| Crystal | Symmetry | Theory | Calculated bandgap energy [eV] | experiment |
|---|---|---|---|---|
| Ag6Mo2O7IF3 | P3m1 | r²SCAN | 2.01 | - |
| Heusler Co2TaAl | - | r²SCAN | 0.00 | - |
| FeCrO3 | R32 | r2SCAN+U | 2.05 | FeCrO3 (alloy, R-3c): band gap = 1.67 eV (diffuse reflectance at room temperature) |
| NaMn2GaO4 | I-42m | r²SCAN | 1.27 | - |